Simulation summary

marcasite-type FeSe2 [Pnnm, No. 58] by MACE-MPA-0 (machine-learned potential) => volume per atom 16.3 Å³ per atom [measured: volume = 16.52 Å³/atom (198 K, diffraction)]
Hf2N2S [P6_3/mmc, No. 194], -4.5% biaxial strain in the (0001) plane by PET-OMat-S (machine-learned potential) => volume per atom 13.5 Å³ per atom
CoNi2Cu3Sn2 [Pm], -1.5% uniaxial strain along [100] by MACE-MPA-0 (machine-learned potential) => volume per atom 13.4 Å³ per atom
Na3Fe3MnO8 [R-3m, No. 166] by PBE+U => volume per atom 11.5 Å³ per atom
Zr2NiSiP [C2/m, No. 12] by PBE => volume per atom 15.7 Å³ per atom
AlGaO3 [R3c, No. 161] by PBE => volume per atom 9.4 Å³ per atom
AuNi3Sn4 [P2/m] by SevenNet-l3i5 (machine-learned potential) => volume per atom 18.8 Å³ per atom
hexagonal Lu2O3, +1.5% biaxial strain in the (0001) plane by PBE+D3 => volume per atom 13.0 Å³ per atom [measured: unstrained Lu2O3 (I213): volume = 14.02 Å³/atom (diffraction)]